Calculated properties

Crystal  Space group  Case  Method  Theoretical minimum direct band gap [eV]  expt.
ordered Mg0.5Zn0.5Cl2  P-4m2  ε_[110] = +1%, uniaxial  rev-vdW-DF2  3.961  -
Al2As5Ga4P  Cm  +1.5% equibiaxial strain in (100)  PBE0@PBE  2.114  -
ordered Ge0.5Si0.5O2  C2  under an applied pressure of 9 GPa  PBEsol  4.312  -
m-HfO2  -  -3% equibiaxial strain in (001)  PBEsol  4.305  unstrained HfO2 (monoclinic, P21/c): smallest direct gap 5.61 eV (powder, 300 K, diffuse reflectance)
AlBP2  P-4m2  -  rVV10  0.905  -
CaGeLi2O4  I-42m  -1% equibiaxial strain in (001)  HSE06@PBE  6.239  -
Ge3Si2Sn  I-4m2  -  r2SCAN  0.429  -
ordered Sn0.5Si0.5C  P3m1  ε_[0001] = -2%, uniaxial  RPBE  2.087  -